Computed values

Compound & Symmetry & System & Functional & Remark & Result & observed \\
\hline
MgV4O10 & P-1, no. 2 & Vac_O× (site 3 of 5), 30-atom host supercell, chemical potentials taken from the elemental phases & hybrid DFT (HSE06) & - & energy of formation 4.0 eV & - \\
Ta2W3 & - & film with its surfaces parallel to the (001) planes, around 8 Å thick, {100} surface in the parent cubic setting, substitutional Nb on the outermost W sites & LDA+SOC & - & electronic density of states near the Fermi level (within about 0.2 eV) 1.137 states/eV per atom & - \\
Zr2NbAg (110) surface & P4/mmm, no. 123 & 9.6-Å-thick slab & DFT (r2SCAN) & - & specific surface energy 1.7 J/m2 & - \\
NiTeS & P3m1, no. 156 & ultrathin sheet, 1-layer & DFT-LDA & - & electronic density of states near the Fermi level (within about 0.2 eV) 0.650 states/eV per atom & - \\
Sn5S4Se6 & P3m1, no. 156 & V_Se× (site 2 of 6), 45-atom host supercell & DFT-LDA & - & computed largest gap near EF 0.200 eV; computed energy separation between the highest filled and lowest empty states 0.200 eV & undoped SnS0.8Se1.2 (alloy, P-3m1): band gap 1.53 eV (300 K, piezoreflectance) \\
CaMgAu4In2 & R-3m, no. 166 & - & SG4 & - & electronic density of states near the Fermi level (within about 0.2 eV) 0.312 states/eV per atom & - \\
ZrAu2 (110) surface & I4/mmm, no. 139 & 7.5-Å-thick slab & DFT (r2SCAN) & - & specific surface energy 1.2 J/m2 & - \\
Li2CuTaTe4 & P-42m, no. 111 & - & DFT (r2SCAN) & - & shear modulus (VRH average) 6.60 GPa; polycrystalline Young's modulus (Hill) 16.79 GPa; elastic stiffness constant C11 24.43 GPa; elastic stiffness constant C12 2.26 GPa; elastic stiffness constant C13 5.02 GPa; elastic stiffness constant C33 41.27 GPa & - \\
InP & - & (100) film, about 14 Å thick, with N for the outermost P & DFT (PBEsol) & - & valence band maximum below the vacuum level 4.9 eV & - \\
ScInGa2N4 (010) surface & C2/m, no. 12 & 7.8-Å-thick slab & DFT (r2SCAN) & - & specific surface energy 2.1 J/m2 & - \\
Be2Si2PSbAs2 & P1, no. 1 & - & DFT (PBEsol) & - & mean atomic volume 19 Å^3/atom & - \\
In2Si2O7 & C2/m, no. 12 & - & HLE16 & - & computed largest gap near EF 3.951 eV; computed energy separation between the highest filled and lowest empty states 3.951 eV & - \\
ZrV2Te6 & C2/m, no. 12 & ultrathin sheet, 2-layer slab & PBEsol+DMFT & - & largest long-lived d-shell local moment in the paramagnetic state 1.424 μ_B; maximum equal-time d-shell moment 2.259 μ_B; quasiparticle mass renormalization 2.370 & - \\
Cs2Cd2OSe2 & C2/m, no. 12 & P_Se, sublattice concentration 1/8 & DFT (r2SCAN) & - & a-axis length 13.49 Å; cell length b 4.406 Å; c-axis length 8.257 Å; ⟨dNN⟩ (dopant site, 3-fold coordination) 2.577 Å; volume change per atom 0.041 % & - \\
Si & Ia-3, no. 206 & Ge_Si, sublattice concentration 1/64 & DFT (r2SCAN) & - & substitution energy E_sub 0.2 eV & - \\
Ga2AlN2P & P3m1, no. 156 & V_N× (next to 3 Al and 1 Ga), 24-atom host supercell, chemical potentials taken from the elemental phases & TPSS & doubtful: it includes the strain energy of another functional's geometry & energy of formation 4.1 eV & - \\
BiSeBr & P63mc, no. 186 & ultrathin sheet, 4-layer slab & PBEsol+D3(BJ) & doubtful & valence band maximum below the vacuum level 6.3 eV & - \\
Ta5Al3 & Fmmm, no. 69 & V_Al× (9-fold site), 32-atom host supercell & hybrid DFT (HSE06) & - & electronic density of states near the Fermi level (within about 0.4 eV) 0.405 states/eV per atom & - \\
Ba3Sc2ZrO9 & P-3m1 & Ti substituting for Sc, 1 in 4 & DFT (r2SCAN) & - & substitution energy E_sub -2.2 eV & - \\
Mg3Zn4S2Se5 & R3m, no. 160 & Sb_S (next to 4 Zn), sublattice concentration 1/6 & hybrid DFT (HSE06) & - & substitution energy E_sub 2.8 eV & - \\
MgSc2Pd4Sn & R-3m, no. 166 & V_Pd× (next to 3 Mg, 6 Pd, 4 Sc and 1 Sn), 32-atom host supercell & r²SCAN+SOC & - & electronic density of states near the Fermi level (within about 0.4 eV) 0.448 states/eV per atom & - \\
Rh8Sn (001) surface & I4/mmm, no. 139 & 3.8-Å-thick slab & PET-OMAD-S (machine-learned potential) & - & specific surface energy 2.2 J/m2 & - \\
V3C2 & R-3c & (0001) surface, 4.6 Å film & DFT (r2SCAN) & - & mean NN distance 1.918 Å; geometric slab thickness excluding atomic radii 4.048 Å; minimum atomic pair distance r_min 1.899 Å & - \\
RhNiSi4 & R-3m, no. 166 & - & PET-OMat-S (machine-learned potential) & - & bulk elastic modulus 153 GPa & - \\
Pd2Ni & - & film with its surfaces parallel to the (001) planes, around 12 Å thick, {110} surface in the parent cubic setting, substitutional Rh on the outermost Pd sites & PBEsol+DMFT & - & largest long-lived d-shell local moment in the paramagnetic state 0.680 μ_B; maximum equal-time d-shell moment 1.334 μ_B; quasiparticle mass renormalization 1.872 & - \\
TmCrO4 & I41/amd, no. 141 & - & PET-OMat-S (machine-learned potential) & - & mean atomic volume 13 Å^3/atom & volume 12.74 Å³/atom (diffraction) \\
Ti4Ir2Co (10-11) surface & R-3m, no. 166 & 10.9-Å-thick slab & HISS & doubtful: the run may have ended in a false, metastable or unconverged electronic or spin state & electronic density of states near the Fermi level (within about 0.2 eV) 0.343 states/eV per atom; spin polarization around the Fermi energy 7.81 %; maximum local spin moment 1.869 μ_B & - \\
HfTi2Te4Se2 & C2/c, no. 15 & - & MACE-MPA-0 (machine-learned potential) & doubtful: it includes the strain energy of another functional's geometry & ΔE_mix vs. P-31c HfTi2Se6 and P-31c HfTi2Te6 -6.507 meV atom⁻¹ & - \\
FeRhCo2 & I-4m2 & - & DFT (r2SCAN) & - & net magnetic moment μ 1.9 μB/atom & - \\
MgLa2FeS6 & R-3 & - & rMS-RPBEl & - & net magnetic moment μ 0.2 μB/atom & - \\
Hf3Zr2C2N3 & C2/m, no. 12 & Sn_Zr, sublattice concentration 1/6 & DFT (r2SCAN) & - & a-axis length 5.654 Å; cell length b 3.264 Å; c-axis length 13.44 Å; ⟨dNN⟩ (dopant site, 6-fold coordination) 2.291 Å; volume change per atom 0.973 % & - \\
Y3Pt (001) surface & Pnma, no. 62 & 12.9-Å-thick slab & DFT (r2SCAN) & - & vacuum work function 3.4 eV & - \\